{"formula": "rhombohedral Sn4C3Ge", "sg": "No. 160", "xc": "PET-OMat-S (machine-learned potential)", "remark": "doubtful: it includes the strain energy of another functional's geometry", "formation energy [eV/atom]": 0.74}
{"formula": "rhombohedral calcium tin oxide CaSnO2", "sg": "No. 160", "xc": "PBEsol", "volume [Å³/atom]": 16.7}
{"formula": "orthorhombic titanium niobium nitride Ti4NbN5", "sg": "No. 71", "xc": "vdW-DF2", "density of states within about 0.2 eV of the Fermi level [states/eV per atom]": 0.525}
{"formula": "InGaAlP3", "sg": "Imm2", "xc": "HSE06@PBE", "theoretical smallest direct gap [eV]": 2.268}
{"formula": "orthorhombic CdHgSeTe", "sg": "No. 25", "xc": "SevenNet-l3i5 (machine-learned potential)", "lowest optical phonon at the zone centre (negative if imaginary) [cm⁻¹]": 22.68}
{"formula": "tetragonal intermetallic Ni3Zn2Ga", "sg": "No. 123", "xc": "PBE", "volume [Å³/atom]": 12.2}
{"formula": "Ni3Ag3Sn2", "sg": "P4mm", "xc": "vdW-DF-cx", "volume [Å³/atom]": 15.7}
{"formula": "Sn2AlTaO6", "sg": "P4/mmm", "xc": "mBJ", "theoretical band gap [eV]": 1.91}
{"formula": "rhombohedral InCuAsCl", "sg": "No. 160", "xc": "AM05", "remark": "doubtful: the gap is so narrow that the bands may be crossed or inverted", "theoretical smallest direct gap [eV]": 0.093}
{"formula": "monoclinic barium scandium zirconium sulfide BaSc2ZrS4", "sg": "No. 12", "case": "(001) biaxial strain, ε = -0.75%", "xc": "PBE", "density of states within about 0.2 eV of the Fermi level [states/eV per atom]": 0.390, "energy relative to the unstrained cell [meV/atom]": 1.045, "mean in-plane stress, positive in tension [GPa]": -0.984}
{"formula": "trigonal Al2CS", "sg": "No. 156", "case": "with the lattice vectors of Ga2CS", "xc": "PBEsol", "shear modulus (Hill average) [GPa]": 56.13, "Young's modulus (Hill average) [GPa]": 135.8, "elastic constant C13 [GPa]": 21.43, "elastic constant C44 [GPa]": 38.21, "transverse speed of sound in a polycrystal [km/s]": 4.676}
{"formula": "tetragonal barium calcium vanadium oxide BaCaV2O6", "sg": "No. 123", "case": "moments aligned ferromagnetically", "xc": "PBE", "formation energy [eV/atom]": -2.69}
{"formula": "rhombohedral ordered HgSe0.4Te0.6", "sg": "No. 160", "xc": "PET-MAD-S 1.6 (machine-learned potential)", "bulk modulus [GPa]": 41}
{"formula": "cubic intermetallic IrSn2", "sg": "No. 225", "xc": "LDA", "density of states within about 0.2 eV of the Fermi level [states/eV per atom]": 0.428, "mean Fermi velocity [10⁵ m/s]": 7.688}
{"formula": "NbSSe", "case": "sheet", "xc": "LDA", "remark": "doubtful: it includes the strain energy of another functional's geometry", "formation energy [eV/atom]": -1.02}
{"formula": "trigonal Pr2CN2O2", "sg": "No. 164", "case": "uniaxial [11-20] strain of +1.5%", "xc": "PBEsol", "volume [Å³/atom]": 15.2}
{"formula": "NaCrS2", "sg": "P-3m1", "xc": "HSEsol", "theoretical band gap [eV]": 2.30}
{"formula": "rhombohedral scandium aluminum nitride ScAl5N6", "sg": "No. 146", "case": "under biaxial strain of +3% in the (11-20) plane, other dimensions fixed", "xc": "PBE", "theoretical band gap [eV]": 3.69}
{"formula": "monoclinic titanium vanadium oxide TiVO4", "sg": "No. 11", "case": "(100) biaxial strain, ε = -4.5%", "xc": "PBE", "net magnetic moment [μB/atom]": 0.17}
{"formula": "face-centered cubic Pt", "xc": "revTPSS", "elastic constant C44 [GPa]": 83.33, "observed": "C44 76.5 GPa (fcc)"}
{"formula": "cubic cesium mercury telluride Cs2HgTe", "sg": "No. 225", "xc": "PET-OMAD-S+D3(BJ) (machine-learned potential)", "bulk modulus [GPa]": 18}
{"formula": "orthorhombic zirconium selenide ZrSe2", "sg": "No. 29", "xc": "r2SCAN+D3(BJ)", "formation energy [eV/atom]": -1.45}
{"formula": "orthorhombic intermetallic MnFe2CoNi8", "sg": "No. 47", "xc": "LDA", "density of states within about 0.4 eV of the Fermi level [states/eV per atom]": 0.993, "spin polarisation near the Fermi level [%]": -17.38, "largest spin moment on one atom [μB]": 2.901}
{"formula": "trigonal ordered WS1.5Se0.5", "sg": "No. 156", "xc": "rev-vdW-DF2", "density [g/cm³]": 8.202, "mean distance to the nearest neighbour [Å]": 2.452, "lattice constant a [Å]": 3.209, "lattice constant c [Å]": 12.32, "mean distance from the W site to its 6 nearest neighbours [Å]": 2.464}
{"formula": "orthorhombic AlB2Sb3", "sg": "No. 63", "xc": "r2SCAN+rVV10", "remark": "doubtful", "density of states within about 0.4 eV of the Fermi level [states/eV per atom]": 0.263}
{"formula": "1T-NbSe2", "case": "(0001) biaxial strain, ε = -3%", "xc": "LDA", "density of states within about 0.2 eV of the Fermi level [states/eV per atom]": 0.521, "mean Fermi velocity [10⁵ m/s]": 5.586}
{"formula": "WTi2", "sg": "I4/mmm", "xc": "PET-OMAD-S (machine-learned potential)", "volume [Å³/atom]": 16.0}
{"formula": "orthorhombic barium indium oxide Ba2In2O5", "sg": "No. 46", "case": "uniaxial [001] strain of +1.5%", "xc": "PBE", "volume [Å³/atom]": 17.7, "observed": "unstrained Ba2In2O5 (Ima2): volume 16.97 Å³/atom (diffraction)"}
{"formula": "orthorhombic vanadium carbide V3C2", "sg": "No. 62", "xc": "r2SCAN", "density of states within about 0.4 eV of the Fermi level [states/eV per atom]": 0.564}
{"formula": "cubic vanadium germanide V3Ge", "sg": "No. 221", "xc": "PBEsol", "density of states within about 0.2 eV of the Fermi level [states/eV per atom]": 1.193}
{"formula": "Sr2ZrSnO6", "sg": "P4/m", "case": "+1% biaxial strain in the (110) plane, other dimensions held", "xc": "PBEsol", "mean distance to the nearest neighbour [Å]": 2.186, "shortest distance from Sn to its first shell of neighbours [Å]": 2.051, "longest distance from Sn to its first shell of neighbours [Å]": 2.099}
{"formula": "monoclinic HfSSe", "sg": "No. 12", "xc": "GW (G0W0 from PBE)", "theoretical band gap [eV]": 1.10}